{"compound": "wurtzite GaAs", "space_group": "P63mc", "system": "(11-20) surface, 8.0 Å film", "experiment": "GaAs (phase not stated): ionisation energy 5.47 eV (photothreshold)", "method": "WC", "ionization potential [eV]": 5.17}
{"compound": "trigonal SnSi2Ge3", "space_group": "P3m1, No. 156", "system": "(11-20) face, 4.0 Å film with H-terminated surfaces", "method": "r2SCAN meta-GGA", "ionization potential [eV]": 5.13}
{"compound": "chalcopyrite CuInSe2", "space_group": "I-42d", "system": "(110) surface, 8.1 Å film", "experiment": "CuInSe2 (I-42d): ionisation energy 5.65 eV (single crystal, (011) face, photoelectron spectroscopy)", "method": "DFT (PBEsol)", "ionization potential [eV]": 5.05}
{"compound": "trigonal rubidium hexafluorostannate(IV)", "space_group": "P-3m1, No. 164", "system": "(11-20) face, slab thickness = 9.3 Å", "method": "DFT (PBE)", "ionization potential [eV]": 8.13}
{"compound": "WHfO4", "space_group": "Pmn21", "system": "(100) surface, 9.1 Å film", "method": "r2SCAN meta-GGA", "ionization potential [eV]": 2.78}
{"compound": "stishovite (SiO2)", "space_group": "P42/mnm", "system": "(110) surface, 8.9 Å film", "experiment": "SiO2 (amorphous): ionisation energy 9.4 eV", "method": "DFT (PBEsol)", "ionization potential [eV]": 7.74}
{"compound": "Hf3S4Se2", "space_group": "C2/m", "system": "sheet, 1 layer", "method": "rev-vdW-DF2", "ionization potential [eV]": 6.10}
{"compound": "rhombohedral CdGa4As4S", "space_group": "R3m, No. 160", "system": "(11-20) face, slab thickness = 6.0 Å", "method": "r2SCAN meta-GGA", "ionization potential [eV]": 5.40}
{"compound": "diamond-cubic Ge", "space_group": "Fd-3m", "system": "(001) surface, 8.5 Å film, hydrogen-capped", "method": "DFT (PBEsol)", "ionization potential [eV]": 4.78}
{"compound": "wurtzite zinc monosulfide", "space_group": "P6_3mc, No. 186", "system": "(11-20) face, slab thickness = 5.8 Å", "experiment": "ZnS (phase not stated): ionisation energy 7.5 eV", "method": "DFT (PBE)", "ionization potential [eV]": 6.24}
{"compound": "orthorhombic TiVO4", "space_group": "Pmn2_1, No. 31", "system": "(010) face, slab thickness = 3.7 Å", "method": "HSE06+D3(BJ)-ATM", "remark": "doubtful: the step to a band edge, which was taken from another method's bands, may not hold here", "ionization potential [eV]": 6.70}
{"compound": "rhombohedral Hg2AsI", "space_group": "R3m, No. 160", "system": "atomically thin sheet, number of layers: 3", "method": "WC", "remark": "doubtful", "ionization potential [eV]": 3.85}